| compound | space group | system | functional | remark | result | observed |
|---|---|---|---|---|---|---|
| Ga2S2Te | I41md | - | r2SCAN0 | - | computed minimum direct band gap 4.142 eV | - |
| TiFeNiSi2 | I-4m2 | - | PBEsol | - | formation energy -0.62 eV atom⁻¹ | - |
| tetragonal FeCo4Ge3 | P4/mmm | - | r2SCAN | without LO-TO splitting | ω_max(Γ) 287 cm⁻¹ | - |
| tetragonal CaTl2SiSe4 | I-42m | - | BEEF-vdW | - | average volume per atom 29.9 Å3/atom | - |
| tetragonal Hg2SnGeAs4 | I-4 | cell parameters taken from Cd2SnGeAs4 | r2SCAN | - | computed electronic band gap 0.00 eV | - |
| monoclinic KTl2InBr4 | P2/m | - | r2SCAN | - | lowest ω_opt(Γ) (< 0 if imaginary) 17.39 cm⁻¹; average high-frequency dielectric constant 4.190; directionally averaged long-wavelength refractive index 2.047 | - |
| B1 AlN | - | [111] axis strained uniaxially by -1.6% | PBEsol on HSE06 bands + SOC | - | electron mobility averaged over all directions at 300 K 637.3 cm²/(V s); electron mobility parallel to the applied stress at 300 K 414.3 cm²/(V s); mean electron mobility transverse to the applied stress at 300 K 748.8 cm²/(V s); μ_p at 300 K (isotropic average) 175.5 cm²/(V s); hole mobility parallel to the applied stress at 300 K 401.5 cm²/(V s); average μ_h normal to the stress axis at 300 K 62.52 cm²/(V s) | unstrained AlN (P63mc): electron mobility = 426 cm²/(V s); unstrained AlN (wurtzite, P63mc): hole mobility = 14 cm²/(V s) (300 K, intrinsic) |
| triclinic Ag2HgBr2I2 | P1 | under biaxial strain of +0.75% in the (010) plane | PBEsol | - | average volume per atom 33.5 Å3/atom | - |
| tetragonal Ca2PdIn | P4/mmm | - | OFR2 | - | computed electronic band gap 0.00 eV | - |
| hexagonal La2Ni2SiAs | P-6m2 | - | r2SCAN | - | electron-phonon resistivity at 300 K 36.6 micro-ohm cm | - |
| tetragonal Ta2HfW5 | P-4m2 | - | PBEsol | - | electron-phonon resistivity at 300 K 7.9 micro-ohm cm | - |
| cubic Ba2As | Fm-3m | - | PET-OMat-S (machine-learned potential) | - | average volume per atom 40.9 Å3/atom | Ba2As (I4/mmm): volume = 38.07 Å³/atom (diffraction) |
| rhombohedral V2GaC | R-3m | - | HSE06 | - | DOS near E_F (about ±0.2 eV) 0.439 states/eV per atom; mean Fermi velocity ⟨v_F⟩ 4.281 10⁵ m/s | - |
| orthorhombic LaAuZn2In | F222 | - | SevenNet-0 (machine-learned potential) | - | average volume per atom 21.6 Å3/atom | - |
| Zn3CdO2S2 | C2 | +3% biaxial strain in the (001) plane | HSE06 | - | computed electronic band gap 2.02 eV | - |
| trigonal Ti3Cu2Al3 | P3m1 | - | PBEsol | - | DOS near E_F (about ±0.2 eV) 0.711 states/eV per atom; spin polarisation near the Fermi level -13.07 %; G_VRH 51.43 GPa; Young's modulus E in the Hill approximation 133.5 GPa; single-crystal elastic constant C11 180.3 GPa; single-crystal elastic constant C12 89.99 GPa | - |
| tetragonal GeTiN2O | I4mm | - | SevenNet-0 (machine-learned potential) | - | average volume per atom 14.0 Å3/atom | - |
| rhombohedral SnSi7 | R3 | - | MACE-MPA-0 (machine-learned potential) | - | average volume per atom 19.9 Å3/atom | - |
| monoclinic ScTaO4 | C2/m | - | r2SCAN | - | formation energy -3.46 eV atom⁻¹ | - |
| tetragonal MgHgGe2As4 | I-4 | [001] axis strained uniaxially by +2.4% | r2SCANh | - | average volume per atom 24.9 Å3/atom | - |
| monoclinic Ti2Ta2C3 | C2/m | - | PBEsol | - | formation energy -0.86 eV atom⁻¹ | - |
| tetragonal In2AlGaS4 | I-42m | cell parameters taken from In2AlGaSe4 | HSE06 | - | DOS near E_F (about ±0.2 eV) 0.080 states/eV per atom | - |
| ScAgCd2 | Fm-3m | -0.8% biaxial strain in the (111) plane | PBEsol | - | computed electronic band gap 0.00 eV | - |
| tetragonal ZrPtAg | I4mm | - | PBEsol | - | DOS near E_F (about ±0.2 eV) 0.406 states/eV per atom; mean Fermi velocity ⟨v_F⟩ 5.043 10⁵ m/s; G_VRH 60.79 GPa; Young's modulus E in the Hill approximation 162.3 GPa; single-crystal elastic constant C11 211.7 GPa; single-crystal elastic constant C12 168.1 GPa | - |
| tetragonal Rb3KS2 | P-4m2 | - | SevenNet-l3i5+D3(BJ) (machine-learned potential) | - | G_VRH 6.50 GPa; Young's modulus E in the Hill approximation 17.35 GPa; single-crystal elastic constant C11 25.70 GPa; single-crystal elastic constant C12 15.70 GPa; single-crystal elastic constant C13 10.83 GPa; single-crystal elastic constant C33 30.41 GPa | - |
| TaWMoAs3 | R3 | - | MS-PBEl | doubtful: it includes the strain energy of another functional's geometry | formation energy -0.22 eV atom⁻¹ | - |
| tetradymite-type Hf2PTe2 | - | - | BEEF-vdW | without LO-TO splitting | ω_max(Γ) 337 cm⁻¹ | - |
| WMo3Se4Te4 | P3m1 | +3.38% shear strain between [1-100] and [11-20] | rVV10 | - | computed electronic band gap 0.25 eV | - |
| rhombohedral VPbO2 | R-3m | [11-20] axis strained uniaxially by +2% | HSE06 | - | highest spin moment of any atom 1.665 μB | - |
| tetragonal CaMg2Ag2 | I4/mmm | - | PET-MAD-S 1.6 (machine-learned potential) | - | B_0 47 GPa | - |
| trigonal Sn7Ge3Pb2 | P3m1 | - | r2SCAN | - | formation energy 0.09 eV atom⁻¹ | - |
| tetragonal Pd5SiP | P4/mmm | - | BLYP | - | DOS near E_F (about ±0.2 eV) 0.493 states/eV per atom | - |